compound	symmetry	system	experimental value	method	remark	result
In2Ga2PSb3	Pmm2	-	-	r2SCAN meta-GGA	-	unit-cell parameter a 4.346 angstrom; cell parameter along the b axis 4.378 angstrom; lattice parameter c 12.41 angstrom
tetragonal Rh2EuGe2	I4/mmm	(100)-oriented surface, film thickness 6.2 Å	-	HSE06 hybrid DFT	-	electronic density of states near the Fermi level (within about 0.2 eV) 0.494 states/eV per atom; degree of spin polarisation around EF 10.38 %; maximum site-projected spin moment 6.985 μB
FeScSi	-	(100)-cut slab, ≈10-Å-thick layer with the outermost Fe substituted by Mn, indices in the ordered crystal's lattice basis	-	r2SCAN meta-GGA	doubtful: the cell isn't fully relaxed	electronic density of states near the Fermi level (within about 0.2 eV) 0.472 states/eV per atom; degree of spin polarisation around EF -3.38 %; maximum site-projected spin moment 3.699 μB
tetragonal BiUTe	P4/nmm	neutral Bi-on-U antisite defect, calculated in a cell of 24 atoms	-	SCAN+rVV10	-	electronic density of states near the Fermi level (within about 0.4 eV) 2.123 states/eV per atom; degree of spin polarisation around EF 89.60 %; net spin magnetisation per cell 18.64 μB; maximum site-projected spin moment 2.688 μB
ZrPdAg	P63/mmc	(11-20) surface, 4.7 Å film	-	DFT-LDA	doubtful: it includes the strain energy of another functional's geometry	γ_surf 1.78 J/m^2
orthorhombic MoSi2 (molybdenum disilicide)	Pnma	(001)-oriented surface, film thickness 16.7 Å	MoSi2 (I4/mmm): work function 4.73 eV	r2SCAN meta-GGA	-	work function 3.68 eV
tetragonal CuScOS	P4/nmm	(101)-oriented surface, film thickness 13.2 Å	-	DFT (PBEsol)	-	γ_surf 0.51 J/m^2
rhombohedral CsCO3	R-3c	(11-20)-oriented surface, film thickness 11.9 Å	-	r2SCAN meta-GGA	-	mean nearest-neighbour (NN) spacing 1.620 angstrom; film thickness t from the outermost nuclear positions 10.56 angstrom; minimum nearest-neighbour distance 1.259 angstrom
InBi	P63mc	(11-20) surface, 4.7 Å film	-	PET-MAD-S 1.6 (machine-learned potential)	-	γ_surf 0.30 J/m^2
monoclinic TaInBaO5	C2/c	(110)-oriented surface, film thickness 11.0 Å	-	r2SCAN+D3(BJ)-ATM	-	γ_surf 0.92 J/m^2
rhombohedral PtPd3Se8	R-3	-	-	DFT (PBEsol)	-	electronic density of states near the Fermi level (within about 0.4 eV) 0.568 states/eV per atom; VRH shear modulus G 25.92 GPa; Young's modulus (Voigt–Reuss–Hill average) 71.29 GPa; ΔE_mix vs. Pbca PdSe2 and Pbca PtSe2 0.082 meV atom⁻¹; Poisson's ratio (Hill) 0.375; speed of sound (longitudinal, polycrystalline) 3.969 km/s
rhombohedral Pd3IrAs8	R-3	(0001)-oriented surface, film thickness 6.9 Å	-	r2SCAN meta-GGA	-	mean nearest-neighbour (NN) spacing 2.494 angstrom; film thickness t from the outermost nuclear positions 6.083 angstrom; minimum nearest-neighbour distance 2.442 angstrom
triclinic Re2SeTe3	P-1	neutral interstitial Re, relative to the pure elements, supercell of 36 atoms	-	r2SCAN meta-GGA	doubtful: it includes the strain energy of another functional's geometry	defect formation enthalpy ΔHf 4.45 eV
tetragonal Ga4AuRh3La2	P-4m2	neutral H at an interstitial site, calculated in a cell of 30 atoms	-	r2SCAN meta-GGA	-	electronic density of states near the Fermi level (within about 0.4 eV) 0.654 states/eV per atom
cubic Co2Ta	Fd-3m	Re-for-Ta substitution, sublattice concentration 1/8	-	HSE06 hybrid DFT	-	electronic density of states near the Fermi level (within about 0.4 eV) 0.552 states/eV per atom; degree of spin polarisation around EF -2.97 %; maximum site-projected spin moment 2.256 μB
triclinic AuAg3Rb2Cs2S2Se2	P1	-	-	PET-MAD-S 1.6 (machine-learned potential)	-	S-wave velocity of the polycrystalline material 1.200 km/s; elastic Debye temperature θD 119.9 K
InAl3PAs3	P3m1	neutral Al vacancy (site 1 of 3), 32-atom cell	-	DFT-LDA	doubtful: the moment doesn't fit the electron count, so bands are partly filled on this k-mesh	net spin magnetisation per cell 1.153 μB; maximum site-projected spin moment 0.155 μB
tetragonal Fe2La3B2N3	I4/mmm	-	-	r2SCAN meta-GGA	-	volume 14.4 A^3/atom
tetragonal Ca4Sr8Ba	I4/m	(100)-oriented surface, film thickness 22.1 Å	-	SOGGA	-	computed band-gap energy 0.00 eV
Mg3Pd12Ga	P4/mmm	-	-	HSE06 hybrid DFT	-	electronic density of states near the Fermi level (within about 0.4 eV) 0.634 states/eV per atom
tetragonal NiPd2CoFe4	I4/mmm	-	-	MACE-MPA-0 (machine-learned potential)	-	formation energy from the elements 0.01 eV per atom
rhombohedral YSiO	R-3m	(11-20)-oriented surface, film thickness 7.5 Å	-	HSE06 hybrid DFT	-	electron affinity χ 3.52 eV
SrCaSi	F-43m	(110) surface, 7.8 Å film	-	vdW-DF-C09	doubtful: it includes the strain energy of another functional's geometry	γ_surf 0.88 J/m^2
tetragonal FeRuLaP2	I-4m2	(100)-oriented surface, film thickness 3.9 Å	-	HSE06 hybrid DFT	doubtful	electronic density of states near the Fermi level (within about 0.2 eV) 0.198 states/eV per atom
tetragonal AgPd2Hf	P4/mmm	-	-	DFT (PBEsol)	-	computed band-gap energy 0.00 eV
orthorhombic AuAg3S2	Ibam	(010)-oriented surface, film thickness 19.0 Å	-	HSE12+SOC	-	computed band-gap energy 2.12 eV
monoclinic Li6P2Te7Se	Pm	-	-	DFT (PBEsol)	-	formation energy from the elements -0.47 eV per atom
BaSi4O9	P-6c2	Sb substituting for Si (6-fold site), 1 in 8	-	PBEsol+D3(BJ)	-	net spin magnetisation per cell 0.985 μB; maximum site-projected spin moment 0.274 μB
trigonal PtB (platinum monoboride)	P-3m1	(11-20)-oriented surface, film thickness 6.1 Å	-	r2SCAN meta-GGA	-	γ_surf 1.81 J/m^2
In2Ga2AlN5	C2	(100) surface, 3.7 Å film	-	MS1	doubtful: it includes the strain energy of another functional's geometry	γ_surf 2.16 J/m^2
Li2NbF6	P-31m	-	volume 10.95 Å³/atom (diffraction)	SevenNet-0 (machine-learned potential)	-	volume 11.4 A^3/atom
triclinic K2Sb2STe2Se	P1	-	-	DFT (PBEsol)	-	electron band mass 0.35 mₑ